DFT results

formula  symmetry  system  theory  remark  result  measured
IrIn2BiO8  Cmmm  (010) surface, 3.5 Å film  r2SCAN meta-GGA  not the ground state  computed band gap 0.30 eV  -
FePt5  P4/mmm  (101) surface, 8.0 Å film  r2SCAN meta-GGA  -  computed band gap 0.00 eV  -
F6Rb3Sc  Fm-3m  -  HISS  -  computed band gap 9.28 eV  -
BaAu2Sn  P63/mmc  -  HSE06 hybrid DFT  -  elastic constant C33 66.25 GPa; elastic constant C44 16.69 GPa; Poisson's ratio (Hill average) 0.311  -
ThSi2-type Si2Y  -  La_{Y} center, substitution level 1/10  rev-vdW-DF2  -  density of states within about 0.4 eV of the Fermi level 0.451 states/eV per atom  -
Ba2SrCl6  Immm  La substituting for Sr, 1 in 4  DFT (PBEsol)  -  lattice constant a 5.036 Å; lattice constant b 7.109 Å; lattice constant c 15.10 Å; mean distance from the doped site to its 8 nearest neighbours 3.001 Å; change in volume per atom -0.281 %  -
AgCa6Ga5  Cmmm  (010) surface, slab thickness = 23.0 Å  HSE06 hybrid DFT  -  computed band gap 0.00 eV  -
NaAlSe2  I4/mcm  (100) surface, 3.8 Å film  r2SCAN meta-GGA  -  computed smallest direct gap 3.575 eV  -
GaSc2Sn3  -  (001) film, ~8 Å thick, indexed on the ordered crystal's axes, outermost Sn replaced by Ge  DFT-LDA  -  work function 4.30 eV  -
S2Se2TaW  Pm  Br_{Se} center (site 1 of 4), substitution level 1/8  DFT-LDA  doubtful: it includes the strain energy of another functional's geometry  substitution energy -0.12 eV  -
Al2GaN3  Cc  -  evGW@r2SCAN  -  computed band gap 5.06 eV  Al2GaN3 (alloy, P63mc): band gap = 4.87 eV (film, optical transmittance and reflectance)
F2HNa  Pnnm  (001) surface, slab thickness = 5.2 Å  DFT-LDA  -  electron affinity 1.75 eV  -
AuY3Zn2  P-3m1  -  r2SCAN meta-GGA  -  lattice constant a 5.045 Å; lattice constant c 6.198 Å; density 7.225 g/cm³; mean distance to the nearest neighbour 3.037 Å; shortest distance between two atoms 3.021 Å  -
LiCN4H2O  P-1  -  r2SCAN+D3(BJ)  -  volume 9.8 Å³/atom  -
HfS2Se4Sn2  P3m1  -  CAM-B3LYP  -  computed widest gap near the Fermi level 3.900 eV; computed gap between filled and empty levels 3.900 eV  -
Cu2RhSc3  P-3m1  (10-10) surface, slab thickness = 3.9 Å  HSE06 hybrid DFT  -  work function 3.01 eV  -